Computed values

* O3-lithium cobaltate, -1.5% (0001) biaxial strain: PET-OMAD-S (machine-learned potential) volume 8 Å³ per atom [measured: unstrained LiCoO2 (R-3m): volume 8.06 Å³/atom (diffraction)]